Calculated properties

formula & space group & system & functional & result & measured \\
\hline
hexagonal Li$_{3}$Ir & P$\bar{6}$m2, #187 & - & r2SCAN+rVV10 & net magnetic moment 0.00 μB/atom & - \\
MnCu3P2 & R-3m & - & r²SCAN & bulk modulus 54 GPa & - \\
trigonal Sc$_{2}$Zr$_{2}$Tl$_{2}$C$_{3}$ & P$\bar{3}$m1, #164 & - & r²SCAN & density 7.81 g/cm³; energy above competing phases 2 meV/atom; cohesive energy 5.89 eV/atom; states at Fermi level 0.16 per eV per atom & - \\
hexagonal K$_{4}$Mo$_{14}$N$_{21}$ & P$\bar{6}$, #174 & - & r²SCAN & bulk modulus 153 GPa & - \\
monoclinic KCa$_{6}$O$_{6}$(O$_{2}$) & P2$_{1}$/m, #11 & - & r²SCAN & formation energy -2.72 eV/atom & - \\
monoclinic Ac$_{2}$MgHfSe$_{6}$ & P2$_{1}$/c, #14 & - & r2SCAN+rVV10 & volume 26.6 Å³/atom & - \\
orthorhombic Cs$_{2}$Rh$_{2}$PtGe$_{3}$ & Cmcm, #63 & - & PBEsol & volume 25.2 Å³/atom & - \\
tetragonal ZrWSi(001) surface & P4/nmm, #129 & - & r²SCAN & work function 2.97 eV & - \\
hexagonal ScTaFe$_{4}$ & P$\bar{6}$m2, #187 & - & r²SCAN & mean energy of a set of vacancies 2.61 eV & - \\
tetragonal Fe$_{4}$CoAl(103) surface & P4/mmm, #123 & - & r²SCAN & surface energy 2.31 J/m2 & - \\
tetragonal Ba$_{3}$SiO$_{5}$ & I4/mcm, #140 & face: (0 0 1) & r2SCAN+rVV10 & mean surface energy of the equilibrium shape 0.97 J/m²; share of the equilibrium shape on its main form of face 53 %; flatness of the equilibrium shape 1; elongation of the equilibrium shape 1.07; sphericity of the equilibrium shape 0.93; formation energy of a 5 nm particle -3.101 eV per atom & - \\
triclinic Bi$_{6}$Hf$_{9}$Te$_{16}$ & P$\bar{1}$, #2 & - & r2SCAN+rVV10 & density 8.20 g/cm³; energy above competing phases 40 meV/atom; cohesive energy 4.47 eV/atom; states at Fermi level 0.27 per eV per atom & - \\
orthorhombic Pd$_{5}$Cu$_{2}$Si(041) surface & Pbam, #55 & - & r²SCAN & surface energy 1.56 J/m2 & - \\
trigonal MnTiN$_{2}$ & P$\bar{3}$m1, #164 & - & r²SCAN & bulk modulus 221 GPa & - \\
tetragonal CaPt$_{2}$Ga$_{2}$(103) surface & I4/mmm, #139 & - & r²SCAN & surface energy 1.07 J/m2 & - \\
MgAl2O4 & R3m & - & HSE06 & calculated least direct gap 7.05 eV; density 3.58 g/cm³; energy above competing phases 9 meV/atom & MgAl2O4 (spinel, Fd-3m): density = 3.582 g/cm³ (299 K, X-ray cell volume) \\
rhombohedral Li$_{2}$PbTeO$_{6}$ & R3, #146 & - & r2SCAN+rVV10 & volume 10.8 Å³/atom & - \\
β-PbF$_{2}$ & - & - & HSE06 & calculated band gap 5.73 eV & band gap = 5.84 eV (298 K, reflectance) \\
orthorhombic Be$_{5}$Ge$_{2}$Si$_{3}$N$_{10}$ & C222, #21 & - & r²SCAN & bulk modulus 233 GPa & - \\
LuZrN2 & P4/nmm & (001) surface, slab: large & r²SCAN & adsorption energy of H by r2SCAN -0.04 eV & - \\
SrMg2N2 & P-3m1 & (01-11) surface & r²SCAN & ionization energy 3.00 eV & - \\
tetragonal Mg$_{5}$Bi$_{2}$Te$_{2}$ & I$\bar{4}$2d, #122 & - & HSE06 & calculated least direct gap 1.59 eV; calculated band gap with spin-orbit coupling 1.14 eV & - \\
cubic Hf$_{4}$C$_{3}$N & Pm$\bar{3}$m, #221 & - & r²SCAN & formation energy -1.36 eV/atom & - \\
Ca2V3O8 & C2/m & (31-1) surface & r²SCAN & surface energy 0.64 J/m2 & - \\
trigonal ordered ZrTe$_{0.25}$Se$_{1.75}$ & P3m1, #156 & - & r2SCAN+rVV10 & shear modulus 23 GPa; Young's modulus 55 GPa & - \\
tetragonal LiPd$_{4}$ & I4/m, #87 & - & r²SCAN & volume 14.4 Å³/atom & - \\
tetragonal KSr$_{2}$Mg$_{2}$S$_{2}$F$_{5}$ & I4/mmm, #139 & - & r2SCAN+rVV10 & volume 16.1 Å³/atom & - \\
monoclinic Ag$_{3}$Hg & P2/m, #10 & - & r²SCAN & density 11.87 g/cm³; energy above competing phases 18 meV/atom; cohesive energy 2.25 eV/atom; states at Fermi level 0.26 per eV per atom & Ag3Hg (luanheite, hexagonal): density = 12.5 g/cm³ \\
monoclinic Lu$_{12}$Zr$_{10}$GeSiO$_{42}$ & Cm, #8 & - & HSE06 & calculated band gap 5.85 eV & - \\
monoclinic InSn$_{2}$(PO$_{4}$)$_{2}$F$_{5}$ & P2$_{1}$/c, #14 & - & r²SCAN & formation energy -2.39 eV/atom & - \\
orthorhombic Sc$_{3}$ZrN$_{4}$ & Cmmm, #65 & - & r2SCAN+rVV10 & volume 11.5 Å³/atom & - \\
hexagonal Li$_{2}$PtSi$_{3}$ & P6$_{3}$/mmc, #194 & - & r²SCAN & shear modulus 68 GPa; Young's modulus 170 GPa & - \\